{"compound": "EuC2", "space_group": "I4/mmm", "method": "GGA-PBEsol", "lattice parameter a [Å]": 3.808, "lattice constant c [Å]": 6.411, "density ρ [g/cm^3]": 6.286, "average nearest-neighbor distance ⟨d_NN⟩ [Å]": 1.708, "shortest interatomic distance d_min [Å]": 1.278}
{"compound": "InAu4Ca5", "space_group": "P4/mmm", "system": "platinum dopant on a gold site (PtAu) (site 2 of 2), 1 in every 16 substituted", "method": "r²SCAN", "lattice parameter a [Å]": 3.603, "lattice constant c [Å]": 18.68, "mean dopant-site bond length (CN = 8) [Å]": 3.065, "lattice volume change on a per-atom basis [%]": -0.633}
{"compound": "PbSO3", "space_group": "P21/m", "method": "r²SCAN", "lattice parameter a [Å]": 4.506, "cell parameter along the b axis [Å]": 5.341, "lattice constant c [Å]": 6.352, "density ρ [g/cm^3]": 6.490, "average nearest-neighbor distance ⟨d_NN⟩ [Å]": 1.742, "cell angle beta (conventional cell) [°]": 106.0, "measured": "a = 4.542, b = 5.333, c = 6.413 Å (single crystal, X-ray diffraction, on the paper's own axes), density = 6.44 g/cm³ (scotlandite, monoclinic, calculated from X-ray cell)"}
{"compound": "SnPdF6", "space_group": "R-3", "system": "vanadium dopant on a tin site, 1 in every 4 substituted", "method": "r²SCAN", "lattice parameter a [Å]": 5.155, "lattice constant c [Å]": 14.40, "mean dopant-site bond length (CN = 6) [Å]": 1.841, "lattice volume change on a per-atom basis [%]": -5.644}
{"compound": "NiFe2Hf3", "space_group": "P4/mmm", "method": "r²SCAN", "lattice parameter a [Å]": 3.114, "lattice constant c [Å]": 9.539}
{"compound": "AuFr5Br4", "space_group": "Fmmm", "system": "sulfur dopant on a bromine site (SBr) (site 2 of 2), 1 in every 12 substituted", "method": "HSE", "lattice parameter a [Å]": 7.531, "cell parameter along the b axis [Å]": 7.502, "lattice constant c [Å]": 37.42, "lattice volume change on a per-atom basis [%]": -0.047}
{"compound": "In5Ga3P8", "space_group": "R3m", "system": "Al substituting for Ga (site 1 of 3), 11.1% Al", "method": "HSE", "lattice parameter a [Å]": 4.056, "lattice constant c [Å]": 79.77, "mean dopant-site bond length (CN = 4) [Å]": 2.424, "lattice volume change on a per-atom basis [%]": -0.025}
{"compound": "Cu2MgP2O8", "space_group": "P1", "system": "arsenic dopant on a phosphorus site (AsP) (site 2 of 2), 1 in every 8 substituted", "method": "GGA-PBEsol", "lattice parameter a [Å]": 4.855, "cell parameter along the b axis [Å]": 5.338, "lattice constant c [Å]": 6.334, "mean dopant-site bond length (CN = 4) [Å]": 1.706, "lattice volume change on a per-atom basis [%]": 1.140}
{"compound": "Rh9La3B2Sb", "space_group": "P-3m1", "method": "r²SCAN", "lattice parameter a [Å]": 5.882, "lattice constant c [Å]": 8.784}
{"compound": "Li2Sn2Se3", "space_group": "P-1", "method": "r²SCAN", "lattice parameter a [Å]": 4.294, "cell parameter along the b axis [Å]": 6.738, "lattice constant c [Å]": 7.098}
{"compound": "CuCo2Hf3", "space_group": "P4/mmm", "method": "r²SCAN", "lattice parameter a [Å]": 3.160, "lattice constant c [Å]": 9.476, "density ρ [g/cm^3]": 12.58, "average nearest-neighbor distance ⟨d_NN⟩ [Å]": 2.724, "shortest interatomic distance d_min [Å]": 2.710}
{"compound": "SnSi5C2Ge4", "space_group": "P3m1", "method": "r²SCAN", "lattice parameter a [Å]": 3.719, "lattice constant c [Å]": 18.47}
{"compound": "Ga2ZnHf", "space_group": "P4/mmm", "method": "r²SCAN", "lattice parameter a [Å]": 4.038, "lattice constant c [Å]": 3.957}
{"compound": "Pt4ZrS5Se5", "space_group": "Cm", "method": "r2SCAN+D3(BJ)", "lattice parameter a [Å]": 30.83, "cell parameter along the b axis [Å]": 3.647, "lattice constant c [Å]": 5.630, "density ρ [g/cm^3]": 7.487, "average nearest-neighbor distance ⟨d_NN⟩ [Å]": 2.449, "cell angle beta (conventional cell) [°]": 91.26}
{"compound": "beta-MoZnO4", "system": "copper dopant on a zinc site (CuZn), 1 in every 4 substituted", "method": "r²SCAN", "lattice parameter a [Å]": 4.669, "cell parameter along the b axis [Å]": 5.775, "lattice constant c [Å]": 4.844, "mean dopant-site bond length (CN = 6) [Å]": 2.080, "lattice volume change on a per-atom basis [%]": -0.141}
{"compound": "SnGe5SeTe5", "space_group": "P1", "method": "GGA-PBEsol", "lattice parameter a [Å]": 4.169, "cell parameter along the b axis [Å]": 7.237, "lattice constant c [Å]": 11.30}